Calculated properties

## MgCr2O4 in Cmcm, #63
HSE12s results
remark: not the ground state
computed widest gap near the Fermi level: 4.156 eV
computed gap between filled and empty levels: 4.156 eV
largest spin moment on one atom: 2.890 μB
measured: MgCr2O4 (Fd-3m): band gap 3.1 eV (nanostructure); MgCr2O4 (I41/amd): ordered moment 1.63 μB (for Cr, neutron powder diffraction)

## NaBi2TaO6 in R3, #146, W-for-Ta substitution, 1 in every 4 substituted
r2SCAN+D3(BJ) results
remark: doubtful: the run may have ended in a false, metastable or unconverged electronic or spin state
computed widest gap near the Fermi level: 3.055 eV
computed gap between filled and empty levels: 0.000 eV